Computed values

crystal, space group, system, functional, remark, result, experiment
MgReS4, No. 10, -, PET-OMat-S (machine-learned potential), -, B0 87 GPa, -
LiLa2RuO6, No. 14, -, DFT (PBE), -, conduction-band effective mass 1.52 m_0, -
1T-ZrTe2, P-3m1, -, rVV10, -, elastic stiffness coefficient c13 14.78 GPa; elastic stiffness coefficient c33 46.47 GPa; elastic stiffness coefficient c44 15.36 GPa; Poisson's ratio from the Hill-averaged bulk and shear moduli 0.233, -
AgAl, Cmmm, at 5 GPa, DFT (PBEsol), -, calculated Eg 0.00 eV, -
V2MnSi, No. 225, -, DFT (PBEsol), -, "ρ_calc 6.371 g/cm3; average nearest-neighbor distance 2.501 Å; lattice parameter a 5.777 Å; ⟨dNN⟩ (V site, 8-fold coordination) 2.501 Å", -
cubic perovskite SrTiO3, -, "+2% uniaxial deformation along [110], cell otherwise fixed", DFT (PBEsol), -, calculated smallest direct gap 2.092 eV, "unstrained SrTiO3 (cubic perovskite, Pm-3m): smallest direct gap = 3.75 eV"
Sc2InN3, C2/m, +3% shear strain between [001] and [010], DFT (PBEsol), -, calculated smallest direct gap 1.398 eV, -
Pb3SnZr2O9, No. 65, under an applied pressure of 12 GPa, DFT (PBEsol), -, calculated smallest direct gap 2.523 eV, -
ordered Ga0.625Al0.375As, No. 156, "ordering with P3m1 symmetry, 25% of pairs unlike", r2SCAN meta-GGA, doubtful: it includes the strain energy of another functional's geometry, formation energy -0.51 eV per atom, -
PtNi3Si4, No. 6, "(001) biaxial strain, ε = +0.75%", DFT (PBEsol), -, average volume per atom 12.7 Å³/atom, -
D019 Ti3Al, -, -, EAM (force field), -, frequency of the lowest Γ-point optical mode (negative values denote imaginary frequencies) 138.6 cm^-1, -
Sc2Pt3Si2, No. 55, "(010) in-plane biaxial strain of +2.25%, no out-of-plane cell relaxation", DFT (PBE), -, electronic density of states near the Fermi level (within about 0.4 eV) 0.276 states/eV per atom; strain-induced change in total energy 18.08 meV atom⁻¹; average of the two in-plane principal stresses (tension taken as positive) 7.470 GPa, -
β-NiS, -, -, DFT (PBE), -, ρ_calc 5.437 g/cm3; average nearest-neighbor distance 2.254 Å; lattice parameter a 9.575 Å; lattice parameter c 3.142 Å; shortest distance between nickel and a neighbouring atom 2.254 Å, "density = 5.4 g/cm³ (millerite, specific gravity of mineral), a = 9.612 Å (millerite)"
trigonal Te, -, -, DFT-LDA, -, average volume per atom 31.3 Å³/atom, volume = 34.00 Å³/atom (diffraction)
beta-SnTe, -, -, PBE+SOC, -, calculated Eg 0.19 eV, band gap = 0.18 eV
RuCoNi2Si8, No. 65, -, DFT (PBE), -, lattice parameter a 7.771 Å; lattice constant b 10.97 Å; lattice parameter c 3.842 Å; ρ_calc 5.091 g/cm3; average nearest-neighbor distance 2.341 Å; distance from silicon to the closest atom in its first coordination shell 2.327 Å, -
4H-ZnS, -, -, Stillinger-Weber (force field), -, average volume per atom 19.7 Å³/atom, "volume = 19.81 Å³/atom (4-layer polytype, diffraction)"
FeCoB, Amm2, -1.5% uniaxial strain along [100], PET-OMat-S (machine-learned potential), -, average volume per atom 8.8 Å³/atom, -
Pb2CeWS6, No. 123, -, DFT (PBE), -, spin polarization ratio near the Fermi energy 43.52 %, -
Ta3CN2, No. 164, -, DFT (PBEsol), -, calculated Eg 0.00 eV, -
K2Li8NbVO10, P1, -, PET-OMat-S (machine-learned potential), -, polycrystalline shear modulus in the Voigt-Reuss-Hill approximation 42.38 GPa; VRH-averaged elastic modulus E 104.9 GPa; Poisson's ratio from the Hill-averaged bulk and shear moduli 0.237; longitudinal sound velocity vl (polycrystalline) 6.423 km/s; S-wave velocity of the polycrystalline material 3.769 km/s; θD from elastic constants 558.1 K, -
TiSeTe, -, "isolated sheet, using the MoSeTe cell parameters", DFT (PBE), -, electronic density of states near the Fermi level (within about 0.2 eV) 0.790 states/eV per atom, -
MnZnOS, No. 156, [0001] axis strained uniaxially by -1.5%, PBE+U, -, maximum spin magnetic moment on a single atom 4.511 μB, -
Ni3AlC, No. 221, -, WC, "doubtful: the average over energy may be far from the value at the Fermi level itself, and can even change the other way", electronic density of states near the Fermi level (within about 0.2 eV) 0.412 states/eV per atom, -
BaSrHfTiO6, Pmmm, -, r2SCAN meta-GGA, -, directionally averaged hole effective mass (harmonic mean) 1.234 m_0, -
FeCoSb4, No. 10, -, r2SCAN meta-GGA, -, calculated Eg 0.00 eV, -
CSi3, P3m1, +0.5% uniaxial strain along [0001], DFT (PBE), -, lattice parameter a 3.406 Å; lattice parameter c 5.931 Å; ρ_calc 2.682 g/cm3; average nearest-neighbor distance 2.037 Å; distance from silicon to the closest atom in its first coordination shell 1.930 Å; longest Si bond length in the first coordination shell 2.370 Å, -
Ge4SSe2Te, Pm, -, GLLB-SC, -, calculated smallest direct gap 1.130 eV, -
SrRuO3, I4/mcm, "+2% biaxial strain in the (001) plane, other dimensions held", MACE-MPA-0 (machine-learned potential), -, strain-induced change in total energy 10.12 meV atom⁻¹; average of the two in-plane principal stresses (tension taken as positive) 6.179 GPa, -
breithauptite (NiSb), -, -, DFT (PBEsol), -, average volume per atom 16.8 Å³/atom, volume = 17.22 Å³/atom (diffraction)
FeTaS4, No. 187, "(0001) biaxial strain, ε = +3%", rev-vdW-DF2, -, electronic density of states near the Fermi level (within about 0.2 eV) 0.700 states/eV per atom; spin polarization ratio near the Fermi energy -18.78 %; maximum spin magnetic moment on a single atom 1.576 μB; strain-induced change in total energy 19.46 meV atom⁻¹; average of the two in-plane principal stresses (tension taken as positive) 5.682 GPa, -
NbW2ReSe8, No. 25, using the NbW2ReS8 cell parameters, HSEsol, -, calculated Eg 0.87 eV, -